DFT results

Crystal & Space group & Case & lab value & Functional & Remark & Result \\
\hline
roquesite (CuInS2) & - & - & band gap 1.54 eV (chalcopyrite) & N12-SX & - & calculated minimum direct band gap 1.368 eV \\
Cu2ZnI4 & I-42m & - & Cu2ZnI4 (I-42m): band gap 3.1 eV (film, optical absorption) & GGA-PBEsol & - & calculated minimum direct band gap 1.661 eV \\
ordered BaZn0.75Hg0.25As & P1 & at the lattice parameters of Ca4Zn3HgAs4 & - & PBE0 & - & calculated minimum direct band gap 1.448 eV \\
Sr2Ag2AsPO8 & Amm2 & +1% axial strain in the [010] direction & - & vdW-DF-C09 & - & calculated minimum direct band gap 2.375 eV \\
Rb5AgC2O6F2 & Pm & - & - & GGA-PBEsol & - & calculated minimum direct band gap 2.255 eV \\
SrPdF6 & R-3 & - & - & GLLB-SC & - & calculated minimum direct band gap 4.001 eV \\
HfFeIrIn & F-43m & - & - & HISS & doubtful & calculated minimum direct band gap 1.345 eV \\
Zn2SnTe2Se2 & P2 & under 6 GPa pressure & - & TASK & - & calculated minimum direct band gap 0.400 eV \\
MgSiO3 & Ibam & - & MgSiO3 (enstatite, Pbca): band gap 8.8 eV (300 K, normal-incidence specular reflectance) & r²SCAN+D3(BJ) & - & calculated minimum direct band gap 5.407 eV \\
CdZn4Se4Te & R3m & -0.8% biaxial strain in the (11-20) plane & - & HSE & - & calculated minimum direct band gap 0.675 eV; ΔE vs. the undeformed cell 1.077 meV/atom; avg. in-plane stress (+ = tension) -0.852 GPa \\
LiNbPtZn & F-43m & - & - & GGA-PBEsol & - & calculated minimum direct band gap 0.804 eV \\
ordered Ga0.6Al0.4As0.2Sb0.8 & Imm2 & +1.5% axial strain in the [010] direction & - & HSE & - & calculated minimum direct band gap 0.895 eV; ΔE vs. the undeformed cell 1.764 meV/atom; uniaxial stress (tension positive) 1.344 GPa \\
Be2Zn3Se3TeS & Cm & - & - & GGA-PBEsol & - & calculated minimum direct band gap 1.971 eV \\
HgHfF6 & Fm-3m & - & - & DD-r²SCANH & - & calculated minimum direct band gap 9.733 eV \\
ordered Ge0.625Si0.375 & R3m & -1.2% axial strain in the [11-20] direction & - & TPSS & - & calculated minimum direct band gap 0.728 eV \\
hexagonal Ga2S3 & P61 & -1% biaxial strain in the (0001) plane & unstrained Ga2S3 (monoclinic, Cc): band gap 3.05 eV (single crystal, 300 K, thermoreflectance) & DFT-LDA & - & calculated minimum direct band gap 1.631 eV \\
YInSe2 & R-3m & - & - & r²SCAN & - & calculated minimum direct band gap 1.952 eV \\
ordered Ga0.25Al0.75N & P-43m & - & Ga0.25Al0.75N (alloy, wurtzite, P63mc): band gap 5.25 eV (film, 300 K, deep-UV photoluminescence) & HSE & - & calculated minimum direct band gap 4.658 eV \\
Ba3PCl3 & Pm-3m & - & - & DFT-LDA & - & calculated minimum direct band gap 0.569 eV \\
Al2BP3 & P3m1 & +3% axial strain in the [0001] direction & - & evGW0@r²SCAN & - & calculated minimum direct band gap 2.426 eV \\
PbCd2SeTe2 & Cm & +0.75% axial strain in the [010] direction & - & DFT-LDA & - & calculated minimum direct band gap 1.389 eV \\
Rb2PdF6 & P-3m1 & at the lattice parameters of K2PdF6 & - & DD-r²SCANH & - & calculated minimum direct band gap 7.123 eV \\
In4As2PSb & I-4 & - & - & HISS+SOC & - & calculated minimum direct band gap 0.723 eV; hole effective mass m_h* harmonically averaged over directions 0.110 m_0 \\
SiSe2 & Ibam & under 6 GPa pressure & - & HSE06+D3(BJ) & - & calculated minimum direct band gap 2.401 eV \\
PdSe2Br6 & P-1 & under 2 GPa pressure & - & evGW@r²SCAN & - & calculated minimum direct band gap 2.431 eV \\
GeSi2 & I41/amd & at 1.5 GPa & - & GLLB-SC & - & calculated minimum direct band gap 0.791 eV \\
stannite-type Cu2ZnSiTe4 & - & under 6 GPa pressure & Cu2ZnSiTe4 (tetragonal, I-42m) at ambient pressure: band gap 1.47 eV & evGW0@r²SCAN & - & calculated minimum direct band gap 1.214 eV \\
MgInCl3 & Pm-3m & - & - & r²SCAN & - & calculated minimum direct band gap 3.826 eV \\
YInSe3 & P2_1/m & - & - & HSE & - & calculated minimum direct band gap 2.222 eV; hole effective mass m_h* harmonically averaged over directions 0.444 m_0 \\
Na4BeAs2 & R-3m & - & - & DD-PBE0+SOC & - & calculated minimum direct band gap 1.691 eV \\
SnCdS2 & C2 & - & - & HSE & - & calculated minimum direct band gap 1.722 eV; hole effective mass m_h* harmonically averaged over directions 0.373 m_0 \\
BaZrN2 & I-42d & - & BaZrN2 (P4/nmm): smallest direct gap 1.99 eV (298 K, diffuse reflectance) & M05-2X & - & calculated minimum direct band gap 5.665 eV \\